DFT results

Task: estimate the HSE06@PBE result for CsRbZrF6 (space group No. 164).
Answer: calculated bandgap 9.53 eV

Task: estimate the HSE result for AlBP2 (space group P3m1).
Answer: calculated bandgap 1.28 eV

Q: What does HSE06@PBE give for PdPtS4O10 (space group No. 2) (on the lattice of PdPtSe4O10)?
A: The calculated bandgap is 2.47 eV.

Task: estimate the LDA result for CuHFCl (space group No. 160) (-1% biaxial strain in the (0001) plane).
Answer: calculated bandgap 1.03 eV

Task: estimate the GGA-PBE result for Mn2FeCo (space group No. 25) (+1% uniaxial strain along [001]) (remark: doubtful).
Answer: calculated bandgap 0.00 eV

Q: What does r²SCAN give for a two-dimensional structure of VSeTe?
A: The calculated bandgap is 0.00 eV.

Q: What does LDA give for Ru2Ni (space group No. 129)?
A: The calculated bandgap is 0.00 eV.

Task: estimate the PBE0@PBE result for PbZnS2 (space group No. 187).
Answer: calculated bandgap 2.52 eV

Task: estimate the PBE0 result for InAlPSb (space group R3m).
Answer: calculated bandgap 1.24 eV

Q: What does PBE0@PBE give for CdZnNb2S7 (space group No. 5) (+1.5% biaxial strain in the (001) plane)?
A: The calculated bandgap is 2.29 eV.

When unstrained Ge0.8Si0.2 (diamond, random alloy, Fd-3m) is measured, the band gap is 0.85 eV (300 K).
Task: estimate the SCAN result for Ge4Si (space group Imma) (+3% biaxial strain in the (001) plane, other dimensions held) (remark: doubtful: the gap is so narrow that the bands may be crossed or inverted).
Answer: calculated bandgap 0.14 eV

Task: estimate the PBE0 result for CdHgSTe (space group No. 156).
Answer: calculated bandgap 0.51 eV

Q: What does GW (G0W0@PBE) give for cubic PTO (space group No. 221) (remark: doubtful: the step to a band edge, which was taken from another method's bands, may not hold here)?
A: The calculated bandgap is 3.05 eV.

Task: estimate the GGA-PBE result for Pt4Pd2Si3 (space group Amm2) (+2.25% shear strain between [010] and [100]).
Answer: calculated bandgap 0.00 eV

Q: What does GW (G0W0@PBE) give for potassium hydride (space group No. 225)?
A: The calculated bandgap is 6.11 eV.

Q: What does GW (G0W0@PBEsol) give for GaBP2 (space group No. 156) (+2% biaxial strain in the (0001) plane)?
A: The calculated bandgap is 1.17 eV.